Simulation summary

At the r2SCAN meta-GGA level, tetragonal Au3VTe4 [P-42m, #111] shows a ΔE_f of -0.1 eV/atom.

At the RPA@r2SCAN level, tetragonal HfWO4 [I-4m2, #119] shows a ΔE_f of -2.6 eV/atom.

According to DFT (PBEsol), hexagonal Lu6PtIn2 [P-62m, #189] has a ΔE_f of -0.5 eV/atom.

According to r2SCAN-L, monoclinic VMo3SSe7 [Pm, #6] (remark: doubtful: it includes the strain energy of another functional's geometry) has a ΔE_f of -0.7 eV/atom.

At the rev-vdW-DF2 level, monoclinic SnZn7Se4Te4 [Pm, #6] shows a ΔE_f of -0.3 eV/atom.

According to DFT (PBEsol), orthorhombic AlB2N2As [Imm2, #44] has a ΔE_f of -0.6 eV/atom.

At the r2SCAN meta-GGA level, monoclinic Hg4Mg2SeTe5 [Cm, #8] shows a ΔE_f of -0.5 eV/atom.

In the lab, AuCu3 (Pm-3m) shows a formation enthalpy of -28.45 kJ/mol, or -0.07372 eV/atom (quoted from Orr). According to HSE06 hybrid DFT, L12 AuCu3 [Pm-3m] (remark: doubtful: it includes the strain energy of another functional's geometry) has a ΔE_f of -0.1 eV/atom.

According to DFT (PBEsol), monoclinic ZrW2AlC4 [C2/m, #12] has a ΔE_f of -0.2 eV/atom.

According to MACE-MPA-0 (machine-learned potential), tetragonal Cs2Ba2PAs [P4mm, #99] has a ΔE_f of -0.7 eV/atom.

At the optB88-vdW level, trigonal Pb2Sb2S3Po2 [P-3m1, #164] shows a ΔE_f of -0.4 eV/atom.

According to MS-B86bl, orthorhombic Bi2S2Se [Immm, #71] has a ΔE_f of -0.2 eV/atom.